Simulation summary

Formula  Symmetry  System  Method  Remark  Result  experiment
high-temperature hexagonal Cl3CsCu  P6_3/mmc, No. 194  -  DFT-PBE  -  volume 28.2 Å³/atom  Cl3CsCu (P6122): volume 26.94 Å³/atom (diffraction)
B6NSb5  P31m, No. 157  -  DFT-PBE  -  mean electron mass 0.32 m_e  -
GaBP2  P3m1  +1.6% biaxial strain in the (0001) plane  PBE+D3(BJ)  -  volume 16.2 Å³/atom  -
B4 OZn  -  under uniaxial strain of +0.5% in the [0001] direction  DFT-PBE  -  mean transverse strain -0.158 %  -
BaO6SnTi2  P4/mmm, No. 123  -  revPBE  -  computed band gap 1.44 eV  -
Ge2Si2TaV  C2, No. 5  -  SevenNet-0 (machine-learned potential)  -  lowest optical phonon at the zone centre (negative if imaginary) 87.05 cm⁻¹  -
BiKO2  R-3m, No. 166  at 5 GPa  GLLB-SC  -  computed smallest direct gap 3.306 eV  -
CGaSc3  Pm-3m, No. 221  -  DFT-PBE  -  shear modulus (Hill average) 85.65 GPa; Young's modulus (Hill average) 200.3 GPa; elastic constant C11 230.4 GPa; elastic constant C12 36.26 GPa; elastic constant C44 78.79 GPa; Poisson's ratio (Hill average) 0.169  -
In2SSe  -  2D form, biaxial in-plane strain ε = +1%  DFT-PBEsol  -  computed band gap 1.33 eV  -
Ge3Si2Sn  Imm2, No. 44  under uniaxial strain of +1% in the [001] direction  SevenNet-0 (machine-learned potential)  -  volume 24.1 Å³/atom  -
Sn2BiTaO6  Pmm2  -  rVV10  -  energy of formation -1.83 eV/atom  -
HfSSe  C2/m, No. 12  -  r²SCAN+rVV10  without LO-TO splitting  top optical phonon 315 cm-1  -
GaN  R-3m, No. 166  -  DFT-PBE  doubtful  static permittivity 11.9  GaN (hexagonal, P63mc): static permittivity 9 (298 K)
HfO5Ti2  Cm, No. 8  biaxial ε_∥ = +2.4%, (001) plane  DFT-PBE  -  computed band gap 0.00 eV  -
Al5As6In  Pmm2, No. 25  -  optB88-vdW  -  hole mass (harmonic mean over directions) 0.384 m_e  -
O3SrZr  Pnma, No. 62  under uniaxial strain of -0.75% in the [010] direction  DFT-PBE  -  computed band gap 3.83 eV  -